Calculations on zincblende copper(I) chloride (F$\bar{4}$3m) with DFT-PBEsol yield a cell volume per atom of 18.6 Å³ per atom. Experimentally, CuCl (F-43m) has a volume of 19.90 Å³/atom (diffraction).

With PET-OMAD-S (machine-learned potential), we obtain for Br$_2$Cl$_2$CsRb$_3$ (I4/mmm) a cell volume per atom of 39.3 Å³ per atom.

With DFT-PBE, we obtain for Zr3CP (R3c) a calculated band gap E$_g$ of 0.00 eV.

Calculations on a (11$\bar{2}$0)-oriented Al$_3$AsNP surface (P3m1) (5.5 Å slab) with PET-OMat-S (machine-learned potential) yield an E$_{surf}$ of 0.54 J/m2.

Calculations on a (100)-oriented FeNi$_3$ surface (I4/mmm) (5.2 Å slab) with DFT-PBEsol yield a mean nearest-neighbor separation of 2.423 Å, a z$_{max}$ − z$_{min}$ of the slab's atomic positions of 3.470 Å and a shortest nearest-neighbor distance of 2.418 Å.

With r2SCAN+SOC, we obtain for W2MoGe2Si4 (Imm2) a DOS within ~0.4 eV of E$_F$ of 0.131 states/eV per atom.

With DFT (LDA), we obtain for the (110) surface plane of molybdenum mononitride (MoN) (I4/mmm) (4.0 Å slab) an E$_{surf}$ of 1.97 J/m2.

With DFT (LDA), we obtain for an ultrathin sheet of boron nitride (BN) (Fmm2) (4 monolayers) an energy of cleavage of 0.17 J/m2.

Calculations on the (11-20) surface of wurtzite SiGe (P63mc) (11.9 Å film, hydrogen-capped) with DFT (LDA) yield an EA of 3.50 eV.

With DFT-PBE, we obtain for Bi$_2$GeO$_7$Sn (Imma) an average electron effective mass of 0.63 mₑ.

Calculations on C$_2$HfNb (P$\bar{6}$m2) with DFT-r2SCAN yield a DOS within ~0.2 eV of E$_F$ of 0.500 states/eV per atom and an average Fermi velocity of 4.427 10⁵ m/s.

Calculations on a sheet of WSeTe (R3m) (3 layers) with PBE+D3(BJ) (remark: doubtful) yield a VBM depth below vacuum of 3.59 eV.

With r2SCAN+SOC, we obtain for C$_2$WZr (P$\bar{6}$m2) a DOS within ~0.2 eV of E$_F$ of 0.146 states/eV per atom.

Calculations on LiMg$_2$NaO$_8$V$_2$ (Amm2) with PBE0 (remark: doubtful: it includes the strain energy of another functional's geometry) yield a mixing enthalpy with respect to Cmcm LiMgVO$_4$ and Cmcm NaMgVO$_4$ of 16.75 meV/atom.

Calculations on Br$_2$CsI$_2$K$_2$Rb (I$\bar{4}$m2) with DFT-PBE yield a shear modulus (VRH average) of 5.24 GPa, a Hill Young's modulus E$_H$ of 13.46 GPa, a highest zone-center phonon frequency of the computed cell of 116.2 1/cm, a mixing enthalpy with respect to I4/mmm CsRb$_3$I$_2$Br$_2$ and I4/mmm CsK$_3$I$_2$Br$_2$ of -1.438 meV/atom, a ν$_{VRH}$ of 0.285 and an aggregate compressional wave velocity V$_P$ of 2.380 km/s.

With DFT-r2SCAN, we obtain for neutral antisite gallium on the palladium sublattice in Ga$_3$LaPd$_2$ (P6/mmm) (36 atoms per supercell, pure elements as reference) a defect formation enthalpy ΔH$_f$ of 1.10 eV.

With DFT-PBE, we obtain for BiLi$_2$NbO$_6$ (R3) (remark: doubtful: the cell and its end members may not have kept one structure) a mixing enthalpy with respect to R$\bar{3}$ LiNbO$_3$ and R$\bar{3}$ LiBiO$_3$ of 45.47 meV/atom.

With DFT-r2SCAN, we obtain for a (110)-oriented Li$_2$PtSb surface (F$\bar{4}$3m) (18.0 Å slab) a work function φ of 4.06 eV.

Calculations on beta-titanium with MACE-MPA-0 (machine-learned potential) yield a cell volume per atom of 17.0 Å³ per atom. Measurements on it find a volume of 17.68 Å³/atom (298 K, diffraction).

Calculations on a neutral S-on-Se antisite in SnSeS (Imma) (24-atom cell, from the pure elements) with DFT-PBEsol yield a defect formation enthalpy ΔH$_f$ of -0.13 eV.

Calculations on ordered WGe$_{0.75}$Si$_{1.25}$ (Pm) with DFT-PBEsol yield a DOS within ~0.4 eV of E$_F$ of 0.180 states/eV per atom.

Calculations on Ge$_3$PbSSe$_2$Te (Pm) with GLLB-SC yield a m$_h$* (harmonic average over directions) of 0.487 mₑ.

With HSE06@PBE, we obtain for the (100) surface of ZrGeO4 (C2/m) (11.2 Å film) a calculated band gap E$_g$ of 5.27 eV.

With PBEsol+U, we obtain for copper on the zinc site (site 1 of 2) in CdMgO$_3$Zn (P3m1) (25% Cu substitution) (remark: doubtful) a total magnetic moment per cell of 0.207 μB and a largest on-site spin moment of 0.082 μB.